With r²SCAN, we obtain for thorium indium hydride (ThInH) in Cmcm a wavelength (dip in reflectance) of 580 nm and a reflectance (dip in reflectance) of 52 %.
With r²SCAN+rVV10, we obtain for Sc2Te3 in C2/m a bulk over shear modulus of 1.49, a longitudinal sound speed of 3.91 km/s, a transverse sound speed of 2.33 km/s, a mean sound speed of 2.58 km/s, a Debye temperature of 248 K and a minimum lattice thermal conductivity of 0.50 W/(m K).
Calculations on TlPbAs₃S₆ in Fdd2 with r²SCAN yield a mean electron mass of 0.81 m_e.
Calculations on Ca₂Co₂Si₂C in C2/m with r²SCAN yield a field gradient Vzz (Ca) of -0.54 ×10²¹ V/m², a field gradient's asymmetry (Ca) of 0.59, a quadrupole coupling size (Ca) of 0.529 MHz, a highest NQR line (Ca) of 0.109 MHz, a field gradient Vzz (Co) of 3.00 ×10²¹ V/m² and a field gradient's asymmetry (Co) of 0.87.
With r²SCAN, we obtain for intermetallic RhIr₂Cu in C2/m a states at Fermi level with spin-orbit coupling of 0.77 per eV per atom and a cohesive energy with spin-orbit coupling of 5.46 eV/atom.
Calculations on zirconium rhodium silicide (ZrRhSi) in P2₁/m with r²SCAN yield a states at the Fermi level of 0.57 per eV per atom.
With r²SCAN shifted to the HSE06 gap, we obtain for CuHgF4 in I4/mcm a refractive index at long wavelengths of 1.68, an electronic permittivity of 2.81, a refractive index at 589 nm of 1.70, a birefringence at long wavelengths of 0.031, a birefringence at 589 nm of 0.036 and a Abbe number of 39.
Calculations on intermetallic PdAu₇In₄ in P1̄ with r²SCAN yield an energy of formation of -0.22 eV/atom.
With r²SCAN, we obtain for EuBS₃O₁₂ in C2/c a nearest neighbours (S–O) of 1.43 Å, a nearest neighbours (B–O) of 1.45 Å and a nearest neighbours (Eu–O) of 2.31 Å.
Calculations on barium bismuth antimonide (Ba₃Bi₂Sb₄) in C2/m with r²SCAN+rVV10 yield a computed band gap of 0.00 eV.
With r²SCAN, we obtain for intermetallic VCrMn₂ in Fm3̄m a states at the Fermi level of 0.29 per eV per atom.
With r²SCAN+U+rVV10 shifted to the HSE06 gap, we obtain for O1-NiO₂ in P3̄m1 a computed onset above band gap of 0.24 eV, an onset of direct absorption at 10 per μm of 2.91 eV, a direct absorption at 589 nm of 0.00 per μm and an efficiency of an ideal solar cell 0.5 μm thick by direct absorption of 7.4 %.
With r²SCAN, we obtain for lanthanum gadolinium zinc silicide (LaGdZn₆Si₃) in P6̄ a plasma frequency of 1.58 eV, a rms Fermi velocity of 3.63 ×10⁵ m/s, a resistivity times mean free path of 80.1 ×10⁻¹⁶ Ω m², a lowest plasma frequency of 1.45 eV, a highest plasma frequency of 1.82 eV and a resistivity times mean free path along best axis of 64.9 ×10⁻¹⁶ Ω m².
With r²SCAN, we obtain for La5Au3 in C2/m a mean Bader charge (La) of 1.14 e and a mean Bader charge (Au) of -1.90 e.
Calculations on Ca2CuGe2 in C2/m with r²SCAN yield an elastic constant (C44) of 49.3 GPa, an elastic constant (C55) of 42.0 GPa, an elastic constant (C66) of 45.1 GPa, an elastic constant (C15) of 3.1 GPa, an elastic constant (C25) of 4.6 GPa and an elastic constant (C35) of 4.2 GPa.
Calculations on Sc2MgIn9 in P4/mmm with r²SCAN yield a mean Bader basin volume (Sc) of 13.5 Å³, a mean Bader basin volume (Mg) of 7.6 Å³ and a mean Bader basin volume (In) of 27.0 Å³.
Calculations on Mn₃O₂(BO₃) in Pbam with r²SCAN+U yield an electron density of states mass of 4.3 m_e, an effective density of conduction states at 300 K of 2.2e+20 per cm³, a distance to the next conduction band of its spin of 0.00 eV, a hole mass of 11 m_e, a hole density of states mass of 9.9 m_e and an effective density of valence states at 300 K of 7.8e+20 per cm³.
With r²SCAN, we obtain for PrCo₂B₂C in I4/mmm (remark: 4f moments left out) a log moment slope with log volume of 2.34 and a hydrostatic bulk modulus of 170 GPa.
Calculations on C13H19N3O2 in P21 with r²SCAN+rVV10 yield an electron density of states mass of 13 m_e, an effective density of conduction states at 300 K of 1.2e+21 per cm³, a distance to the next conduction band of 0.00 eV, a hole mass of 21 m_e, a hole density of states mass of 13 m_e and an effective density of valence states at 300 K of 1.1e+21 per cm³.
With r²SCAN+rVV10, we obtain for La4IrS3 in Cmmm an electrons per atom (filled shells, S 3p) of 4.5 and a band centre from the Fermi level (filled shells, S 3p) of -4.34 eV.
Calculations on aluminum americium oxide (AlAmO₃) in I4/mcm with r²SCAN yield a magnetisation of 1.33 T and a spin polarisation at Fermi level of 100 %.
Calculations on Nb3O7F in Cmmm with r²SCAN yield a r2SCAN gap without the coupling of 1.27 eV. Experiment gives Nb3O7F (Cmmm) a band gap of 3.39 eV (powder, UV-Vis diffuse reflectance).
Calculations on TlEuBr3 in Cmcm with r²SCAN+rVV10 yield a site moments (Eu) of 6.88 μB.
With r²SCAN+rVV10, we obtain for rubidium strontium neptunium sulfide (Rb₂Sr₂NpS₆) in C2/m an energy of formation of -1.76 eV/atom.
Calculations on SrCaYBiO₆ in P4̄n2 with r²SCAN yield a mean Bader basin volume (Sr) of 17.4 Å³, a mean Bader basin volume (Ca) of 13.4 Å³, a mean Bader basin volume (Y) of 11.8 Å³, a mean Bader basin volume (Bi) of 12.0 Å³ and a mean Bader basin volume (O) of 15.1 Å³.
With r²SCAN, we obtain for MgRhSn4 in I4/mcm a colour CIELAB (L*) of 83, a colour CIELAB (a*) of 1, a colour CIELAB (b*) of 2 and a colour CIELAB (C*) of 2.
Calculations on yttrium scandium copper germanide (YSc₂Cu₄Ge₄) in Immm with r²SCAN yield a mean Bader basin volume (Y) of 15.2 Å³, a mean Bader basin volume (Sc) of 11.3 Å³, a mean Bader basin volume (Cu) of 14.4 Å³ and a mean Bader basin volume (Ge) of 21.0 Å³.
Calculations on La2IrPd3Si4 in P-4m2 with r²SCAN yield an energy of formation of -0.96 eV/atom.
With r²SCAN+rVV10, we obtain for thallium lead bromide (Tl₃Pb₂Br₈) in C2/m a magnetisation of 0.025 T and a spin polarisation at Fermi level of -58 %.
Calculations on sodium uranium vanadium selenide (Na₃U₂VSe₆) in C2/m with r²SCAN yield an electrons per atom (filled shells, U 6d) of 2.2, an electrons per atom (filled shells, U 5f) of 3.0, a band centre from the valence band top (filled shells, U 5f) of -0.80 eV, an electrons per atom (filled shells, V 3d) of 3.7, a band centre from the valence band top (filled shells, V 3d) of -1.52 eV and an electrons per atom (filled shells, Se 4p) of 4.7.
Calculations on intermetallic CaHfCu₂ in P4/mmm with r²SCAN yield a nearest neighbours (Cu–Cu) of 2.70 Å, a nearest neighbours (Hf–Cu) of 2.72 Å and a nearest neighbours (Ca–Cu) of 3.15 Å.
With r²SCAN, we obtain for intermetallic La₆AuSn₂ in P6̄2m an electrons per atom (filled shells, La 5d) of 2.2, a band centre from the Fermi level (filled shells, La 5d) of -1.32 eV, an electrons per atom (filled shells, La 4f) of 0.1, a band centre from the Fermi level (filled shells, La 4f) of -1.02 eV, an electrons per atom (filled shells, Au 5d) of 9.4 and a band centre from the Fermi level (filled shells, Au 5d) of -4.89 eV.